Simulation summary

Within N12, orthorhombic VTaP$_{2}$ in Pmc2$_{1}$ is found to have a N(E) within ~0.2 eV of E$_{F}$ of 0.369 states/eV per atom. monoclinic scandium orthoniobate in C2/m (biaxially strained by +2.4% in the (001) plane) was studied in DFT-LDA, where its calculated E$_{g}$^dir equals 3.656 eV. When unstrained ScNbO4 (monoclinic wolframite-type, P2/c) is measured, the band gap is 4.8 eV (powder, UV-vis diffuse reflectance). chalcopyrite MgSiN2 in I-42d was studied in r2SCAN meta-GGA, where its lowest Γ-point phonon frequency excluding acoustic modes (imaginary reported as negative) equals 301.4 cm^-1, its average electronic part of the relative permittivity equals 4.156, its directionally averaged long-wavelength refractive index equals 2.039 and its birefringence Δn (n$_{e}$ − n$_{o}$) equals 0.065. tetragonal ZrTaPt in P4/nmm was studied in M06-SX, where its N(E) within ~0.2 eV of E$_{F}$ equals 0.299 states/eV per atom.